- Ti₂MnCo₃ (R-3m, #166): r2SCAN largest atomic moment 2.81 μB, magnetisation 0.71 T, size of the spin polarisation at Fermi level 13 %, lead of parallel spins over the best other order 103 meV per magnetic atom
- R-niobium pentoxide (C2/m, #12): the study of doping limits (r2SCAN, against HSE06's band edges) p-type doping limit above the valence-band top 1.64 eV
- Zr3Sn (I4/mmm): r2SCAN volume 22.6 Å³ per atom [measured: Zr3Sn (Pm-3n): volume 22.31 Å³/atom (diffraction)]
- Sn₇Ge₂₄MoSbTe₃₁ (R3m, #160): r2SCAN+rVV10 (remark: the magnetic order is undecided) net moment 0.05 μB per atom